Calculated properties

Crystal & Symmetry & System & Functional & Remark & Result & observed \\
\hline
Li3SbSe2Te2 & Cmm2 & - & GGA-PBEsol & - & bulk modulus B 7 GPa & - \\
SnPbGe3Si3 & Pm & - & AM05 & - & formation enthalpy 0.17 eV per atom & - \\
LiPd2Ni9 & P-3m1 & - & GGA-PBEsol & without LO-TO splitting & maximum zone-center phonon frequency (no LO-TO splitting) 466 1/cm & - \\
BeLi2Br4 & I-42m & - & r²SCAN & - & frequency of the lowest Γ-point optical mode (negative values denote imaginary frequencies) 47.63 1/cm; ε$_{∞}$ (isotropic average) 2.758; zero-frequency electronic refractive index (directional average) 1.661; birefringence Δn (n$_{e}$ − n$_{o}$) 0.009 & - \\
HfZrTiTe$_{6}$ & P312 & - & optB88-vdW & - & formation enthalpy -0.86 eV per atom & - \\
ZnIn$_{4}$P$_{4}$Se & R3m & - & HSE06 & - & frequency of the lowest Γ-point optical mode (negative values denote imaginary frequencies) 38.68 1/cm & - \\
Mo2CuB2 & Immm, No. 71 & - & r2SCAN+SOC & - & calculated band gap E$_{g}$ 0.00 eV & - \\
NaSr$_{2}$LaTe$_{4}$ & P2/m & - & GGA-PBEsol & without LO-TO splitting & maximum zone-center phonon frequency (no LO-TO splitting) 157 1/cm & - \\
Mg$_{2}$LaSi$_{2}$ & P4/mmm & - & PET-OMAD-S (machine-learned potential) & - & average volume per atom 21.0 Å³ per atom & - \\
Pb$_{2}$InO$_{3}$F & P4/nmm & - & HISS & - & frequency of the lowest Γ-point optical mode (negative values denote imaginary frequencies) -130.9 1/cm & - \\
ZrTiN$_{2}$ & P$\bar{6}$m2 & - & PET-OMAD-S (machine-learned potential) & - & G$_{VRH}$ 140.8 GPa; Young's modulus (Voigt–Reuss–Hill average) 351.6 GPa; C11 437.1 GPa; C12 146.5 GPa; C13 104.3 GPa; C33 510.7 GPa & - \\
SnCd$_{2}$Zn$_{3}$Te$_{6}$ & P3m1 & - & r²SCAN & - & effective mass of electrons 0.75 mₑ & - \\
Hf2NiAu & P4mm & on the lattice of Ti2NiAu & LDA & - & DOS near E$_{F}$ (about ±0.2 eV) 0.525 states/eV per atom; mean Fermi velocity ⟨v$_{F}$⟩ 4.378 10⁵ m/s & - \\
rhombohedral BaBiO$_{3}$ & R$\bar{3}$ & +3.38% shear strain between [1-100] and [0001] & HSE06 & doubtful: the cells may differ in a second way, such as a distortion that only some of them made, so their differences needn't come from the stated change & calculated minimum direct energy gap 2.075 eV; strain energy per atom 1.675 meV/atom; shear stress 1.453 GPa & - \\
Rh$_{2}$ZnIn & P4/mmm & - & r2SCAN+D3(BJ) & - & average volume per atom 14.6 Å³ per atom & - \\
TbSF & P4/nmm & - & GGA-PBEsol & - & a 3.754 Å; lattice parameter c 6.811 Å; mass per unit volume 7.267 g/cm3; avg. NN distance r$_{NN}$ 2.557 Å & a = 3.81, c = 6.839 Å (single crystal, 293 K, single-crystal X-ray diffraction), density 7.04 g/cm³ (tetragonal PbFCl type, X-ray density) \\
ε-Fe2N-type V$_{2}$C & - & - & PET-OMAD-S (machine-learned potential) & - & frequency of the lowest Γ-point optical mode (negative values denote imaginary frequencies) 162.7 1/cm & - \\
Zn$_{2}$SnPbSb$_{4}$ & I$\bar{4}$ & at 6 GPa & GGA-PBEsol & without LO-TO splitting & maximum zone-center phonon frequency (no LO-TO splitting) 244 1/cm & - \\
CsC$_{2}$ & I4/mmm & - & WC & - & basal-plane resistivity scaling figure of merit (ρ$_{0λ}$) 1020 10⁻¹⁶ Ω m²; ρ$_{0}$ × λ (∥ c) 7.462 10⁻¹⁶ Ω m² & - \\
NaAlAsH & P63mc & at 3 GPa & PBE0 & - & calculated band gap E$_{g}$ 3.49 eV & - \\
PtAu5 & Cmmm & - & EAM (force field) & - & average volume per atom 17.7 Å³ per atom & - \\
LaCuGa & C2/m & - & r²SCAN & doubtful: the average over energy may be far from the value at the Fermi level itself, and can even change the other way & DOS near E$_{F}$ (about ±0.2 eV) 0.660 states/eV per atom & - \\
BaPd$_{5}$ & P6/mmm & - & PET-OMAD-S (machine-learned potential) & - & average volume per atom 18.8 Å³ per atom & - \\
FeB-type TiSi & Pnma & +1.6% biaxial strain in the (100) plane & vdW-DF2 & - & average volume per atom 16.0 Å³ per atom & - \\